| Crystal | Space group | Functional | Remark | Result | measured |
|---|---|---|---|---|---|
| yttrium iridium selenide Y$_2$IrSe | R$\bar{3}$m | r2SCAN | - | mean Bader charge on yttrium atoms 1.77 e; mean Bader charge on iridium atoms -2.09 e; mean Bader charge on selenium atoms -1.44 e | - |
| Mo3CrGa2C2 | P3m1 | r2SCAN | - | interband ε$_2$ averaged over 800–2500 nm 33 | - |
| Ba3V2Se3S4 | P63 | r2SCAN+rVV10 | - | mean Bader atomic volume of barium 26.9 Å3; mean Bader atomic volume of vanadium 10.1 Å3; mean Bader atomic volume of selenium 36.5 Å3; mean Bader atomic volume of sulfur 28.9 Å3 | - |
| calcium copper fluoride CaCuF$_6$ | R$\bar{3}$m | r2SCAN | - | N(E$_F$) 0.22 per eV per atom | - |
| MgAg$_2$Zn$_9$ intermetallic | R$\bar{3}$m | r2SCAN | - | V$_{zz}$(Mg) 1.17 ×10²¹ V/m²; magnesium electric field gradient (EFG) asymmetry parameter 0.00; size of the Mg NMR quadrupolar coupling C$_Q$ 5.62 MHz; highest nuclear quadrupole resonance frequency of magnesium 1.69 MHz | - |
| LaNiCuGa$_5$ intermetallic | Imm2 | r2SCAN | metallic, and in good metals electrons carry most of the heat | bulk-to-shear modulus ratio 2.01; compressional wave velocity 4.60 km s⁻¹; transverse sound velocity 2.51 km s⁻¹; mean sound velocity v$_m$ 2.80 km s⁻¹; θ$_D$ 324 K; minimum lattice thermal conductivity 0.81 W/m-K | - |
| LaPdZn$_2$In intermetallic | Imm2 | r2SCAN | - | resistivity × MFP, worst axis 16.2 ×10⁻¹⁶ Ω m² | - |
| silver chromium oxide Ag$_2$Cr$_2$O$_7$ | C2/m | r2SCAN | - | per-atom electron population of the occupied Ag(4d) states 9.7; normalized first moment of the occupied Ag 4d projected density of states about the VBM -1.75 eV; per-atom electron population of the occupied Cr(3d) states 3.9; normalized first moment of the occupied Cr 3d projected density of states about the VBM -4.84 eV; per-atom electron population of the occupied O(2p) states 4.7; normalized first moment of the occupied O 2p projected density of states about the VBM -3.72 eV | - |
| SrMn2B6 | Immm | r2SCAN | - | N(E$_F$) 0.19 per eV per atom | - |
| rubidium rhodium neptunium selenide RbRhNpSe$_3$ | P2$_1$/m | r2SCAN+rVV10 | - | cell volume per atom 29.0 Å³/atom | - |
| magnesium zinc sulfide MgZnS$_2$ | R3m | r2SCAN | - | nearest-neighbour bond length d(Zn–S) 2.33 angstrom; nearest-neighbour bond length d(Mg–S) 2.41 angstrom | - |
| N | R$\bar{3}$c | r2SCAN | - | r2SCAN-calculated gap in the absence of spin-orbit effects 7.95 eV | N2 (Pa-3): optical gap 8.5 eV (film, 6 K, VUV absorption) |
| Ca$_3$Pd$_2$Al$_9$ intermetallic | Immm | r2SCAN | - | σ$_{abs}$/V for a small spherical nanoparticle in water at λ = 400–700 nm 15 μm²/μm³; σ$_{abs}$/V for a small spherical nanoparticle in water at λ = 700–1350 nm 4.4 μm²/μm³ | - |
| rubidium silver plutonium oxide Rb$_3$AgPu$_2$O$_9$ | P$\bar{3}$m1 | r2SCAN | - | formation energy from the elements -2.10 eV/atom | - |
| manganese gallium selenide Mn$_4$GaSe$_8$ | F$\bar{4}$3m | r2SCAN | - | net magnetic moment μ 1.15 Bohr magnetons per atom | - |
| Zr$_6$CoZn intermetallic | I4/mmm | r2SCAN | - | C11 147 GPa; C12 75.1 GPa; C13 87.3 GPa; C33 131 GPa; C44 64.4 GPa; C66 51.2 GPa | - |